{"formula": "triuranium octoxide", "sg": "Cmmm", "case": "(010) in-plane biaxial strain of +0.75%", "xc": "MS1", "cell volume per atom [Å^3/atom]": 15.2, "experiment": "unstrained U3O8 (C222): volume = 15.08 Å³/atom (diffraction)"}
{"formula": "CuNi", "sg": "Pm-3m", "xc": "optB88-vdW", "cell volume per atom [Å^3/atom]": 11.4}
{"formula": "Hf2Nb3Te4", "sg": "Cm", "xc": "PBEsol", "cell volume per atom [Å^3/atom]": 22.1}
{"formula": "USbSe", "sg": "P4/nmm", "xc": "r2SCAN", "cell volume per atom [Å^3/atom]": 26.4, "experiment": "volume = 25.20 Å³/atom (diffraction)"}
{"formula": "W3S2Se4", "sg": "P3m1", "case": "under uniaxial strain of +0.5% in the [11-20] direction", "xc": "HSE06+D3", "cell volume per atom [Å^3/atom]": 20.0}
{"formula": "LuYSb", "sg": "P4/nmm", "xc": "r2SCAN", "cell volume per atom [Å^3/atom]": 27.2}
{"formula": "copper(II) hexafluorosilicate", "sg": "P-1", "xc": "PBEsol", "cell volume per atom [Å^3/atom]": 11.1}
{"formula": "Cu6NiNb2Ti", "sg": "P4mm", "xc": "r2SCAN", "cell volume per atom [Å^3/atom]": 13.2}
{"formula": "Mn2IrRh2PtAl2", "sg": "P-4m2", "case": "P-4m2 order with 67% unlike pairs", "xc": "PBEsol", "cell volume per atom [Å^3/atom]": 13.6}
{"formula": "CsCN5O2", "sg": "Cc", "xc": "SevenNet-0 (machine-learned potential)", "cell volume per atom [Å^3/atom]": 19.0}
{"formula": "rubidium tetrafluoroaurate", "sg": "P4/mmm", "case": "pressure: 5 GPa", "xc": "MACE-MPA-0 (machine-learned potential)", "cell volume per atom [Å^3/atom]": 18.2, "experiment": "RbAuF4 (I4/mcm) at ambient pressure: volume = 18.86 Å³/atom (diffraction)"}
{"formula": "PbP", "sg": "P-3m1", "xc": "BEEF-vdW", "remark": "doubtful: it relaxed to a cell whose proportions differ from the given one's by over 8%", "cell volume per atom [Å^3/atom]": 27.1}
{"formula": "AlB3N2P2", "sg": "Pmm2", "xc": "r2SCAN", "cell volume per atom [Å^3/atom]": 11.8}
{"formula": "WCrB4", "sg": "P6/mmm", "xc": "PET-OMat-S (machine-learned potential)", "cell volume per atom [Å^3/atom]": 8.2}
{"formula": "MnZrGe", "sg": "I4/mmm", "case": "under uniaxial strain of +2.25% in the [001] direction", "xc": "SCAN", "remark": "doubtful", "cell volume per atom [Å^3/atom]": 16.6}
{"formula": "Pd5Re", "sg": "Cmmm", "xc": "MACE-MPA-0 (machine-learned potential)", "cell volume per atom [Å^3/atom]": 15.2}
{"formula": "Pb6S2SeTe3", "sg": "Pmmm", "xc": "PBEsol", "cell volume per atom [Å^3/atom]": 30.3}
{"formula": "NiRu5W2", "sg": "Amm2", "xc": "PBEsol", "cell volume per atom [Å^3/atom]": 13.5}
{"formula": "AlGa4In3N8", "sg": "Pm", "xc": "GFN1-xTB (tight binding)", "cell volume per atom [Å^3/atom]": 14.3}
{"formula": "RbLiIrCl6", "sg": "P-31c", "xc": "PET-OMat-S (machine-learned potential)", "cell volume per atom [Å^3/atom]": 29.4}
{"formula": "AlCoMg2", "sg": "P6_3/mmc", "xc": "MS-PBEl", "cell volume per atom [Å^3/atom]": 16.8}
{"formula": "ordered PbGe0.75Sn0.25", "sg": "Amm2", "case": "pressure: 1 GPa", "xc": "PET-MAD-S 1.6 (machine-learned potential)", "cell volume per atom [Å^3/atom]": 32.8}
{"formula": "CrCsS2", "sg": "Immm", "case": "ferromagnetic configuration", "xc": "r2SCAN", "cell volume per atom [Å^3/atom]": 31.0}
{"formula": "AlNi2Ti3", "sg": "P4/mmm", "xc": "PBEsol", "cell volume per atom [Å^3/atom]": 14.0}
{"formula": "MnRhCoAl", "sg": "F-43m", "xc": "LDA", "cell volume per atom [Å^3/atom]": 11.9}
{"formula": "Al5TaTi4", "sg": "P4/mmm", "case": "(001) in-plane biaxial strain of -0.8%", "xc": "EAM (force field)", "remark": "doubtful: it relaxed to a cell whose proportions differ from the given one's by over 8%", "cell volume per atom [Å^3/atom]": 17.4}
{"formula": "carbon diselenide", "sg": "P4_2/mnm", "xc": "optB88-vdW", "cell volume per atom [Å^3/atom]": 30.1}
{"formula": "ScTlCs2Cl6", "sg": "P4/mmm", "xc": "PBEsol", "cell volume per atom [Å^3/atom]": 32.4}
{"formula": "Al12W2NbTi", "sg": "Pmmm", "xc": "PBEsol", "cell volume per atom [Å^3/atom]": 15.2}
{"formula": "Mg2PbCdO4", "sg": "Pmm2", "xc": "rev-vdW-DF2", "cell volume per atom [Å^3/atom]": 16.6}
{"formula": "PbSi3", "sg": "P-4m2", "xc": "MACE-MPA-0 (machine-learned potential)", "cell volume per atom [Å^3/atom]": 25.1}
{"formula": "In4GaP4Bi", "sg": "R3m", "case": "(0001) in-plane biaxial strain of -2%", "xc": "GFN1-xTB (tight binding)", "cell volume per atom [Å^3/atom]": 27.4}